DFT results

DFT (r2SCAN) predicts that a silicon-for-arsenic substitution (Si$_{\mathrm{As}}$) (site 1 of 2) in TiP-type zirconium monoarsenide (P6$_3$/mmc, no. 194) (site fraction 1/16) has an energy of substitution of 0.91 eV.
DFT-PBEsol gives the (0001) face of β-tin(IV) nitride (8.6 Å thick layer) an electron affinity of 5.73 eV.
DFT-PBE gives the (110) face of tetragonal Au1 In1 Sn1 (I4mm, no. 107) (7.0 Å thick layer) a mean nearest-neighbour distance of 2.902 Å, a film thickness t from the outermost nuclear positions of 5.320 Å and a shortest nearest-neighbor distance of 2.861 Å.
DFT-PBEsol gives the (11-20) surface of BeZn2SSe2 (P3m1) (5.7 Å film) an electron affinity of 3.94 eV.
DFT (r2SCAN) gives the (001) face of cubic aluminum nitride (AlN) (Fm$\bar{3}$m, no. 225) (18.2 Å thick layer) a mean nearest-neighbour distance of 2.011 Å, a film thickness t from the outermost nuclear positions of 16.23 Å and a shortest nearest-neighbor distance of 1.992 Å.
DFT-PBEsol gives Cu substituting for Ni (next to 4 Co, 4 Ni and 4 Pt) in Co3Pt2Ni3 (P-4m2) (under +0.8% of biaxial strain in the (001) plane, 16.7% Cu) an average DOS within approximately ±0.4 eV of the Fermi level of 1.193 states/eV per atom, a spin polarisation in the vicinity of the Fermi level of -50.31 %, a total spin magnetic moment of the cell of 14.56 μB and a max. atomic spin moment m$_s$ of 1.757 μB.
DFT-PBEsol gives hexagonal C2 Nb4 P1 S1 (P$\bar{6}$m2, no. 187) (with +2.4% equibiaxial strain applied parallel to (0001)) an average DOS within approximately ±0.4 eV of the Fermi level of 0.396 states/eV per atom.
DFT-PBE gives the (11$\bar{2}$0) face of rhombohedral As1 Ga2 N1 (R3m, no. 160) (5.4 Å thick layer) an IP of 4.83 eV.
DFT-PBEsol gives the (001) surface of bcc Fe (Im-3m) (7.2 Å film) a spin polarisation in the vicinity of the Fermi level of -38.15 % and a max. atomic spin moment m$_s$ of 2.910 μB.
DFT-PBE gives the (110) face of tetragonal As4 Mo5 (I4/m, no. 87) (6.8 Å thick layer) an average DOS within approximately ±0.2 eV of the Fermi level of 0.883 states/eV per atom.
DFT-PBEsol predicts that trigonal Cu2 Ga1 O4 Sc1 (P$\bar{3}$m1, no. 164) (remark: doubtful) has a C12 of 80.73 GPa.
DFT (LDA) gives hexagonal Mo1 S4 V1 (P$\bar{6}$m2, no. 187) an average DOS within approximately ±0.4 eV of the Fermi level of 0.365 states/eV per atom, a spin polarisation in the vicinity of the Fermi level of -9.96 % and a max. atomic spin moment m$_s$ of 0.512 μB.
PBE+D3(BJ) predicts that a sheet of Mo2TeS3 (Cm) (2 layers) (remark: doubtful) has an IP of 4.11 eV.
PBE+D3(BJ) gives a nanosheet of monoclinic Mo1 S4 Ta1 (Pm, no. 6) (1 monolayer) an average DOS within approximately ±0.2 eV of the Fermi level of 0.470 states/eV per atom.
DFT-PBEsol gives rock-salt magnesium sulphide a mean high-frequency relative permittivity of 5.479, a polarization-averaged long-wavelength refractive index of 2.341 and a signed birefringence (n$_ε$ − n$_ω$) of 0.000. Experiment gives it an electronic permittivity of 5.11 (rock-salt) and a refractive index of 2.271 (B1, at 589 nm).
rev-vdW-DF2 gives the (001) surface of LuN (Fm-3m) (11.9 Å film) an IP of 3.63 eV.
DFT (r2SCAN) gives the (010) face of monoclinic Cd2 Hg3 S3 Te3 Zn1 (Cm, no. 8) (13.0 Å thick layer) an IP of 5.53 eV.
BKS (force field) predicts that the (110) face of tetragonal silicon dioxide (SiO$_2$) (I$\bar{4}$, no. 82) (18.8 Å thick layer) (remark: doubtful) has a specific surface energy of 2.47 J m⁻². When SiO2 (amorphous) is measured, the mean surface energy is 0.26 J/m² (siloxane (Si-O-Si) surface).
DFT-PBE predicts that orthorhombic Al2 N5 Sc2 Y1 (Immm, no. 71) has an average electron effective mass of 0.34 m0.
PET-OMAD-S (machine-learned potential) gives the (100) face of orthorhombic Au1 Ge4 K3 (Pmmn, no. 59) (13.1 Å thick layer) a specific surface energy of 0.30 J m⁻².
DFT-PBEsol predicts that hexagonal Co3 Ge1 Si2 Ti3 (P$\bar{6}$2m, no. 189) has an a-axis length of 5.976 Å, a cell length c of 3.734 Å, a volumetric mass density of 6.458 g/cm³, a mean nearest-neighbour distance of 2.394 Å and an average bond length from Co to its 12 closest atoms of 2.630 Å.
DFT-PBEsol gives tetragonal Fe1 Li1 P1 (P4/nmm, no. 129) an a-axis length of 3.660 Å. In experiments on it, a = 3.692, c = 6.031 Å (anti-PbFCl structure).
DFT (LDA) gives the (0001) face of Na3As-type sodium antimonide (4.7 Å thick layer) an electron affinity of 2.42 eV. In experiments on Na3Sb (hexagonal, P63/mmc), the electron affinity is 2.5 eV (n-type).
MS2 predicts that SnGe4C (P3m1) has an average DOS within approximately ±0.4 eV of the Fermi level of 0.168 states/eV per atom.
rev-vdW-DF2 gives a nanosheet of bulk Janus 3R-MoSSe (2-layer) a cleavage energy E$_{cl}$ of 0.51 J m⁻².
DFT-PBEsol predicts that the (100) face of monoclinic Co1 Ru1 Si2 (P2$_1$, no. 4) (9.1 Å thick layer) has a work function Φ of 4.48 eV.
DFT-PBE gives monoclinic C1 Li1 N1 O1 (Cm, no. 8) an average electron effective mass of 0.70 m0.
r²SCAN+rVV10 predicts that As substituting for Se in TaSe2 (P63/mmc) (1 in 16) (remark: doubtful: the cell isn't fully relaxed) has an average DOS within approximately ±0.4 eV of the Fermi level of 0.608 states/eV per atom.
DFT-PBE gives the (001) surface of PtSn4 (Ccce) (6.4 Å film) a work function Φ of 4.19 eV. As measured, PtSn4 (orthorhombic PtSn4, Ccce) has a work function of 4.7 eV (film, (010) face, photoemission secondary electron cut-off).
DFT (r2SCAN) predicts that a neutral Ta vacancy in TaSTe (I-4m2) (24-atom cell) has a mean outward relaxation of the nearest neighbours around the defect of 0.013 Å and a largest displacement magnitude among host-lattice atoms of 0.546 Å.
DFT (r2SCAN) gives a neutral oxygen monovacancy (V$_{\mathrm{O}}$) (site 8 of 8) in monoclinic Al2 O8 Sn1 Zn3 (Cm, no. 8) (28-atom supercell, referenced to the pure elements) a formation energy of 4.41 eV.
DFT (LDA) predicts that hexagonal tungsten disulphide (WS$_2$) (P6$_3$/mmc, no. 194) (remark: doubtful: it includes the strain energy of another functional's geometry) has a formation energy of -1.04 eV/atom. As measured, it has a formation enthalpy of -0.8962 eV/atom (hexagonal, 298 K).